First-principles data

At the r²SCAN level, K4MoO4(SO4) (F222) shows a volume of 18 Å³ per atom.
According to r²SCAN, V₆RhSi (vanadium rhodium silicide) (Pm3̄, #200) has a volume of 13 Å³ per atom.
At the r²SCAN+rVV10 level, CsFe₂As₂ (cesium iron arsenide) (I4/mmm, #139) shows a volume of 24 Å³ per atom.
At the r²SCAN+U level, MnPdF₆ (manganese palladium fluoride) (P312, #149) shows a volume of 12 Å³ per atom.
According to r²SCAN, C40 chromium disilicide has a volume of 12 Å³ per atom. Measurements on it find a volume of 12.02 Å³/atom (diffraction).
At the r²SCAN+rVV10 level, TlBaCl5 (C2/c) shows a volume of 27 Å³ per atom.
According to r²SCAN, CrO₈S₂Tl (P3̄m1, #164) has a volume of 15 Å³ per atom.
At the r²SCAN level, lithium bismuthide (P6₃/mmc, #194) shows a volume of 19 Å³ per atom.
At the r²SCAN level, MgMnNi4 (F-43m) shows a volume of 12 Å³ per atom.
At the r²SCAN+rVV10 level, O3-NaCrO2 (R-3m) shows a volume of 10 Å³ per atom.
According to GGA-PBEsol, Sc₃Cu₄Si₄ (scandium copper silicide) (Immm, #71) has a volume of 15 Å³ per atom.
At the r²SCAN level, CsRb₂BiF₆ (cesium rubidium bismuth fluoride) (R3, #146) shows a volume of 23 Å³ per atom.
At the GGA-PBE level, O₉P₂Pb₄ (C2, #5) shows a volume of 18 Å³ per atom. Experimentally, O9P2Pb4 (P21/c) has a volume of 15.75 Å³/atom (diffraction).
According to r²SCAN, VNiAs₂ (vanadium nickel arsenide) (Pnma, #62) has a volume of 14 Å³ per atom.
At the r²SCAN+rVV10 level, Cs₂Ag₂CrS₄ (cesium silver chromium sulfide) (P4₂/mcm, #132) shows a volume of 27 Å³ per atom.
At the GGA-PBE level, LiGaI₃ (lithium gallium iodide) (P2₁/m, #11) shows a volume of 37 Å³ per atom. Experiment gives it a volume of 34.32 Å³/atom (diffraction).